Computed values

Task: estimate the DFT-r2SCAN result for AuIrSe$_4$ (No. 10).
Answer: r2SCAN band gap before spin-orbit correction 0.30 eV

Q: What does DFT-r2SCAN give for WCrIr$_2$ (No. 25)?
A: The Cr–Ir nearest-neighbor distance is 2.67 angstrom and the W–Ir nearest-neighbor distance is 2.67 angstrom.

Q: What does DFT-r2SCAN give for Ho$_3$Ni$_6$Al$_2$ (No. 229)?
A: The 400–700 nm absorption cross section per volume of a sphere in water in the small-particle limit is 18 μm²/μm³ and the 700–1350 nm absorption cross section per volume of a sphere in water in the small-particle limit is 4.7 μm²/μm³.

Q: What does DFT-r2SCAN give for MgPd$_3$Au$_2$ (No. 65)?
A: The real part ε$_1$ of the complex permittivity for 633 nm light is -7.2 and the Im(ε) at 633 nm is 17.

Task: estimate the DFT-r2SCAN result for MgIrB (P6222).
Answer: atomic volume 12.6 A^3/atom

Task: estimate the DFT-r2SCAN result for Cu$_5$Ge$_2$Se$_7$ (No. 5).
Answer: density of states at the Fermi energy 0.36 per eV per atom

Q: What does DFT-r2SCAN give for Ti$_6$TaIn$_3$ (No. 11)?
A: The ρλ along the worst axis is 58.3 ×10⁻¹⁶ Ω m² and the current spin polarization is 34 %.

Q: What does DFT-r2SCAN give for K$_2$CaZn$_2$Se$_4$ (No. 12)?
A: The r2SCAN band gap before spin-orbit correction is 2.32 eV.

Q: What does r2SCAN+U give for Na3UO4 (P2/c)?
A: The average QTAIM charge of Na is 0.87 e, the average QTAIM charge of U is 2.71 e and the average QTAIM charge of O is -1.33 e.

Q: What does DFT-r2SCAN give for Sc$_6$GeSe$_3$S$_2$ (No. 12)?
A: The CIE 1976 lightness is 61, the a* coordinate in CIELAB color space is -5, the b* is -2 and the chroma in the CIE L*a*b* colour space is 6.

Task: estimate the r2SCAN+rVV10 result for Rb2AgGdCl6 (Fm-3m).
Answer: depth of the other spin channel's band edge below the valence band maximum 0.05 eV and width of the fully spin-polarized energy window above the CBM 0.92 eV

Task: estimate the DFT-HSE06 result for La2CuIrO6 (P21/c).
Answer: maximum absolute site-projected moment within Cu spheres 0.75 μ_B and maximum absolute site-projected moment within Ir spheres 0.55 μ_B
When La2CuIrO6 (triclinic double perovskite, P-1) is measured, the ordered moment is 0.69 μB (for Cu, 1.6 K, neutron powder diffraction) and the ordered moment is 0.45 μB (for Ir, 1.6 K, neutron powder diffraction).

Q: What does DFT-r2SCAN give for La$_5$Ga$_2$Sn (No. 140)?
A: The atomic volume is 31.3 A^3/atom.

Task: estimate the r2SCAN+rVV10 result for La$_3$P$_2$ (No. 164).
Answer: d ln M/d ln V -1.83 and K 44.5 GPa

Task: estimate the DFT-r2SCAN result for KFeNp2S4 (Cmcm).
Answer: formation energy from the elements -1.69 eV/atom

Task: estimate the r2SCAN+U+rVV10 result for FeF4 (P21/c).
Answer: effective mass of electrons in the layer plane 2.6 mₑ, electron DOS mass m$_{de}$ 4.8 mₑ, effective density of states in the conduction band at 300 K 2.7e+20 per cm³, splitting between the lowest CB and the next like-spin CB 0.00 eV, hole mass 6.8 mₑ and in-plane hole effective mass 4.6 mₑ

Task: estimate the r2SCAN + SOC result for Heusler Pd$_2$MnGe.
Answer: m$_{orb}$(Pd) for M ∥ a 0.009 μ_B and m$_{orb}$(Mn) for M ∥ a 0.010 μ_B

Q: What does DFT-r2SCAN give for CaF2 (P-62m)?
A: The ab-plane hole mass is 8.2 mₑ and the hole effective mass along the c axis is 6.2 mₑ.

Task: estimate the r2SCAN+rVV10 shifted to the HSE06 gap result for NaLaSe$_4$ (No. 125).
Answer: calculated absorption threshold measured from the band-gap energy 0.85 eV, optical absorption edge at 10 μm⁻¹ (direct transitions only) 2.72 eV, linear absorption coefficient (direct transitions, 589 nm) 0.00 per μm and ideal solar cell efficiency for a 0.5 μm thick absorber with direct absorption only 9.4 %

Task: estimate the r2SCAN+U result for MgFeCr$_4$O$_8$ (No. 8).
Answer: mean Mg Bader volume 5.2 Å3, mean Fe Bader volume 11.5 Å3, mean Cr Bader volume 7.7 Å3 and mean O Bader volume 12.4 Å3

Q: What does DFT-r2SCAN give for monoclinic Li3 Mn2 Se6 U1 (C2/m, monoclinic)?
A: The atomic volume is 20.9 A^3/atom.

Q: What does DFT-r2SCAN give for Hf4PtGe (P4/mcc)?
A: The Ge quadrupolar coupling constant C$_Q$ (absolute value) is 62.2 MHz and the highest NQR transition frequency for Ge is 10.4 MHz.

Task: estimate the DFT-r2SCAN result for HfV$_4$Mo$_5$ (No. 123).
Answer: reflectance at 450 nm 56 %, reflectance at 550 nm 60 %, reflectance at 633 nm 60 % and reflectance at 650 nm 60 %

Q: What does r2SCAN+rVV10 give for Ca$_6$Pb$_2$NCl (No. 225)?
A: The ΔE$_{hull}$ is 4 meV per atom, the cohesion energy is 3.74 eV/atom, the theoretical density is 4.50 g/cm3 and the ΔE$_f$ with SOC is -1.185 eV/atom.

Task: estimate the DFT-r2SCAN result for Sr$_2$ZnGeN (No. 11).
Answer: mean Sr Bader volume 19.9 Å3, mean Zn Bader volume 19.6 Å3, mean Ge Bader volume 38.2 Å3 and mean N Bader volume 18.8 Å3

Q: What does DFT-r2SCAN give for AgGaSn (No. 8)?
A: The density of states at the Fermi energy is 0.33 per eV per atom.

Task: estimate the DFT-r2SCAN result for SrIrPtGe$_2$ (No. 129).
Answer: atomic volume 19.1 A^3/atom

Task: estimate the DFT-r2SCAN result for La$_2$Ir$_4$AlSn$_3$ (No. 115).
Answer: average interband contribution to Im(ε) in the 800–2500 nm range 31

Task: estimate the r2SCAN+U result for NaCuCoO$_4$ (No. 10).
Answer: unscreened intraband plasma energy 1.82 eV, lowest principal unscreened plasma frequency 0.50 eV, lowest plasmon energy ħω_pl 6.98 eV, total solar absorptance of an opaque surface 71 %, daylight transmission at 10 nm thickness 56 % and hyperbolic bandwidth 0.32 eV

Task: estimate the DFT-r2SCAN result for Zr3CuAl3Ge2 (P-62m).
Answer: calculated VBM–CBM gap 0.00 eV

Task: estimate the r2SCAN+U result for BaYFe$_2$O$_5$ (No. 51).
Answer: mean Ba Bader volume 22.1 Å3, mean Y Bader volume 12.1 Å3, mean Fe Bader volume 9.2 Å3 and mean O Bader volume 12.9 Å3

Q: What does r2SCAN+rVV10 give for Rb$_2$PdVS$_4$ (No. 70)?
A: The V quadrupolar coupling constant C$_Q$ (absolute value) is 2.85 MHz, the highest NQR transition frequency for V is 0.571 MHz, the EFG tensor eigenvalue V$_{zz}$ for S is 7.34 ×10²¹ V/m², the asymmetry parameter of the electric field gradient at S is 0.43, the S quadrupolar coupling constant C$_Q$ (absolute value) is 12.3 MHz and the highest NQR transition frequency for S is 6.34 MHz.